DFT results

PBE run on chalcopyrite MgSiN2, 2.5 GPa finished: average volume per atom = 10.6 Å^3/atom
MACE-MPA-0 (machine-learned potential) run on tetragonal HgZnSiSe2S2 (space group P-4, #81), (110) biaxial strain, ε = -3% finished: average volume per atom = 23.6 Å^3/atom
PBEsol run on cinnabar HgTe finished: average volume per atom = 29.9 Å^3/atom; vs measured: HgTe (F-43m): volume 33.85 Å³/atom (diffraction)
PBEsol run on Sr2HfTiO6 (space group I4/m), -3% biaxial strain in the (001) plane finished: average volume per atom = 12.1 Å^3/atom